Mn3TeO6 (space group R-3), +1% biaxial strain in the (0001) plane | PBE (remark: not the ground state) | V/N: 12.6 Å³ per atom; vs expt.: unstrained Mn3TeO6 (R-3): volume 12.11 Å³/atom (293 K, diffraction)
Sc2YN3 (space group C2/m) | PBEsol | V/N: 12.3 Å³ per atom
HfTaNb2N4 (space group #10), at a pressure of 10 GPa | PBE | V/N: 10.7 Å³ per atom
CuInSn2 (space group #164) | PBEsol | V/N: 23.1 Å³ per atom
K5AuO2I2 (space group #55), at a pressure of 1 GPa | PET-OMat-S+D3(BJ) (machine-learned potential) | V/N: 26.6 Å³ per atom; vs expt.: K5AuO2I2 (Pbam) at ambient pressure: volume 27.84 Å³/atom (diffraction)
ordered Cd0.5Zn3.5NiO5 (space group #156) | PBE+U | V/N: 12.7 Å³ per atom
Sb2S3 (space group #166) | rev-vdW-DF2 | V/N: 24.3 Å³ per atom; vs expt.: Sb2S3 (Pnma): volume 24.25 Å³/atom (173 K, diffraction)
ordered Hf0.5Zr0.5O2 (space group #119) | PBE | V/N: 14.4 Å³ per atom
ordered Ga0.8Al0.2As (space group #82), -2.4% equibiaxial strain in (001) | GFN1-xTB (tight binding) | V/N: 23.0 Å³ per atom
Sn3SiO8 (space group Cmmm) | PBE | V/N: 11.5 Å³ per atom
Mg2ZnO3 (space group #12), -1.5% equibiaxial strain in (001) | rigid-ion Morse (force field) | V/N: 9.2 Å³ per atom
MoSiC2 (space group #156), +3% [0001] uniaxial strain | PBEsol | V/N: 11.7 Å³ per atom